{"compound": "PtS", "space_group": "P42/mmc", "method": "PBEsol", "bulk modulus K [GPa]": 150}
{"compound": "HfTiCN", "space_group": "P3m1", "method": "PBEsol", "bulk modulus K [GPa]": 258}
{"compound": "tetragonal Mo2PtTi", "space_group": "P4_2/mmc, #131", "method": "PBEsol", "bulk modulus K [GPa]": 250}
{"compound": "rhombohedral BrKO3", "space_group": "R3m, #160", "method": "PBEsol", "bulk modulus K [GPa]": 20, "experiment": "bulk modulus = 18.8 GPa (powder, high-pressure X-ray diffraction)"}
{"compound": "rhombohedral Al4AsP3", "space_group": "R3m, #160", "method": "PBEsol", "bulk modulus K [GPa]": 83}
{"compound": "hexagonal AsV", "space_group": "P6_3/mmc, #194", "method": "PET-OMAD-S (machine-learned potential)", "bulk modulus K [GPa]": 146}
{"compound": "tetragonal AlIn3Sb4", "space_group": "P-4m2, #115", "method": "PET-OMAD-S (machine-learned potential)", "bulk modulus K [GPa]": 43}
{"compound": "Na2IF", "space_group": "P4/mmm", "method": "PBEsol", "bulk modulus K [GPa]": 21}
{"compound": "B2 AgMg", "method": "PBEsol", "bulk modulus K [GPa]": 73, "experiment": "bulk modulus = 65.5 GPa (beta', single crystal, 300 K, from single-crystal elastic constants)"}
{"compound": "alpha-GeTe", "space_group": "R3m", "method": "PET-OMAD-S (machine-learned potential)", "bulk modulus K [GPa]": 40, "experiment": "bulk modulus = 36.7 GPa (resonant ultrasound spectroscopy at room temperature)"}
{"compound": "tetragonal FHK2", "space_group": "P4/mmm, #123", "method": "PBEsol", "bulk modulus K [GPa]": 24}
{"compound": "orthorhombic O4SiTi", "space_group": "Cmmm, #65", "method": "r2SCAN", "bulk modulus K [GPa]": 271}
{"compound": "half-Heusler GeNiTi", "method": "PBEsol", "bulk modulus K [GPa]": 160}
{"compound": "beta-cristobalite O2Si", "space_group": "I-42d, #122", "system": "at 8 gigapascals", "method": "PBEsol", "bulk modulus K [GPa]": 51, "experiment": "O2Si (amorphous) at ambient pressure: bulk modulus = 37.8 GPa (298 K)"}
{"compound": "brucite H2MgO2", "system": "(0001) plane strained biaxially by +3%", "method": "PBE+D3(BJ)", "bulk modulus K [GPa]": 47, "experiment": "unstrained H2MgO2 (brucite, P-3m1): bulk modulus = 42 GPa"}
{"compound": "KLaO2", "space_group": "R-3m", "method": "BLYP", "bulk modulus K [GPa]": 65}
{"compound": "Nb", "method": "LDA", "bulk modulus K [GPa]": 190, "experiment": "bulk modulus = 171 GPa (isothermal, K' fixed at ultrasonic value, high-pressure X-ray diffraction)"}
{"compound": "trigonal C3NbTa2", "space_group": "P-3m1, #164", "method": "r2SCAN", "bulk modulus K [GPa]": 329}
{"compound": "trigonal AlAs3BGa", "space_group": "P3m1, #156", "method": "PBEsol", "bulk modulus K [GPa]": 82}
{"compound": "half-Heusler FeSbTa", "space_group": "F-43m, #216", "method": "PBEsol", "bulk modulus K [GPa]": 193}
{"compound": "cubic CCdTi3", "space_group": "Pm-3m, #221", "method": "LDA", "bulk modulus K [GPa]": 171}
{"compound": "trigonal CNNbV", "space_group": "P3m1, #156", "method": "PET-MAD-S 1.6 (machine-learned potential)", "bulk modulus K [GPa]": 267}
{"compound": "trigonal CuPdSn2", "space_group": "P-3m1, #164", "method": "MACE-MPA-0 (machine-learned potential)", "bulk modulus K [GPa]": 81}
{"compound": "orthorhombic Al2Ti", "space_group": "Cmcm, #63", "method": "PET-OMAD-S (machine-learned potential)", "bulk modulus K [GPa]": 98}